an optimally tuned hybrid with spin-orbit coupling predicts that KAuTe2 in P4/mbm has a calculated energy band gap of 1.05 eV. an optimally tuned hybrid with spin-orbit coupling gives BaCuScS$_{3}$ in Cmcm a calculated energy band gap of 2.20 eV. As measured, it has a band gap of 2.06 eV (powder, diffuse reflection spectroscopy). HSE06 gives Zr$_{2}$HS$_{3}$Br$_{3}$ in Cm a calculated energy band gap of 3.15 eV. DD-r²SCANH with spin-orbit coupling gives TlBa$_{2}$VO$_{6}$ in Fm$\bar{3}$m a calculated energy band gap of 2.78 eV. r2SCAN gives TaRhP in Pnma a calculated energy band gap of 0.00 eV. As measured, it has a band gap of 0 eV (C37 (Co2Si type), a metal, no gap). HSE06 predicts that Sc$_{4}$N$_{2}$S$_{3}$ in C2/m has a calculated energy band gap of 2.38 eV. G0W0 with spin-orbit coupling gives Cs$_{2}$HgF$_{4}$ in I4/mmm a calculated energy band gap of 4.73 eV. r2SCAN gives RbCdSb in P6$_{3}$/mmc a calculated energy band gap of 0.43 eV. HSE06 predicts that inverse spinel MgGa$_{2}$O$_{4}$ in Imma has a calculated energy band gap of 4.55 eV. HSE06 gives RhVO4 in I41md a calculated energy band gap of 1.34 eV. r²SCAN+rVV10 predicts that BaLaAgBr6 in P-6 has a calculated energy band gap of 3.46 eV. HSE06 predicts that Na$_{2}$O$_{2}$ in P$\bar{6}$m2 has a calculated energy band gap of 3.81 eV. HSE06 predicts that HoGa3(BO3)4 in R32 (remark: 4f levels left out) has a calculated energy band gap of 6.76 eV. r²SCAN+rVV10 predicts that RbZnAs in P6$_{3}$/mmc has a calculated energy band gap of 0.73 eV. HSE06 predicts that KYSiS$_{4}$ in P2$_{1}$ has a calculated energy band gap of 3.82 eV. r²SCAN+rVV10 predicts that Ni$_{2}$SbTe$_{2}$ in R3m has a calculated energy band gap of 0.00 eV. HSE06 predicts that Sb$_{16}$O$_{23}$ in P$\bar{4}$2$_{1}$m has a calculated energy band gap of 2.86 eV. HSE06 gives Rb$_{2}$LiAlF$_{6}$ in Fm$\bar{3}$m a calculated energy band gap of 9.95 eV. r2SCAN predicts that Na$_{2}$Hg in P6/mmm has a calculated energy band gap of 0.00 eV. r²SCAN+rVV10 predicts that Li(H$_{2}$Se)(SeH) in C2/m has a calculated energy band gap of 3.56 eV. HSE06 gives K$_{3}$VO$_{4}$ in I$\bar{4}$2m a calculated energy band gap of 5.19 eV. HSE06 predicts that Th2RuPdBi2 in P-4m2 has a calculated energy band gap of 0.56 eV. DD-RSH-CAM with spin-orbit coupling gives hexagonal ZnTe in P6$_{3}$mc a calculated energy band gap of 2.53 eV. As measured, ZnTe (P63mc) has a band gap of 2.3 eV (nanostructure, micro-photoluminescence of single nanowires at room temperature). HSE06 gives Be$_{2}$B$_{2}$O$_{5}$ in I$\bar{4}$2m a calculated energy band gap of 8.01 eV.